Computed values

compound, space group, system, functional, remark, result, measured
In4BAs2PSb2, Cm, -, r2SCAN+rVV10, doubtful: the gap is so narrow that the bands may be crossed or inverted, calculated Eg 0.10 eV, -
hafnium dioxide, Pmn2_1, +1.12% [100]/[010] shear strain, evGW0@PBEsol, -, calculated lowest direct bandgap 6.116 eV, unstrained HfO2 (phase not stated): smallest direct gap = 5.9 eV
Zr3O2S, P6_3/mmc, -, LDA, doubtful: it includes the strain energy of another functional's geometry, E_form -2.43 eV per atom, -
scheelite calcium tungsten oxide, -, -3% uniaxial strain parallel to [001], GLLB-SC, -, calculated lowest direct bandgap 6.684 eV, -
Co4WMoHf6, I4/mmm, -, HSE06, -, DOS within ~0.4 eV of EF 0.575 states/eV per atom, -
Sn2LiI5, C2, +2% uniaxial strain parallel to [100], PBEsol, -, static dielectric constant ε0 29.2, -
CsKTeBr4I2, I-4m2, -, HSE06, -, harmonic average of the effective mass of holes over crystal directions 1.051 m_e; max. Γ phonon freq. (computed cell) 187.2 cm-1, -
bismuth tribromide, C2/m, "biaxial ε∥ = +1%, (001) plane", r2SCAN+rVV10, -, volume per atom 35.8 A^3/atom, unstrained BiBr3 (C2/m): volume = 36.37 Å³/atom (diffraction)